How well do first-principles methods describe ZrPtSi (Pnma)?

### Volume
| source | value | notes |
|---|---|---|
| MACE-MPA-0 (machine-learned potential) | 16.59 Å³/atom | calculated |
| r2SCAN+SOC | 16.32 Å³/atom | calculated |
| vdW-DF-cx | 16.29 Å³/atom | calculated |
| DFT-PBE | 16.55 Å³/atom | calculated |
| SevenNet-l3i5 (machine-learned potential) | 16.63 Å³/atom | calculated |
| DFT (LDA) | 15.76 Å³/atom | calculated |
| DFT-PBEsol | 16.06 Å³/atom | calculated |
| DFT (r2SCAN) | 16.35 Å³/atom | calculated |
| PET-OMAD-S (machine-learned potential) | 16.05 Å³/atom | calculated |
| PET-OMat-S (machine-learned potential) | 16.53 Å³/atom | calculated |
| PET-MAD-S 1.6 (machine-learned potential) | 16.38 Å³/atom | calculated |
| PET-OMat-S+D3(BJ) (machine-learned potential) | 16 Å³/atom | calculated |
| r2SCAN+D4 | 16.24 Å³/atom | calculated |
| optPBE-vdW | 16.74 Å³/atom | calculated |
| measured | 16.17 Å³/atom | 295 K, diffraction |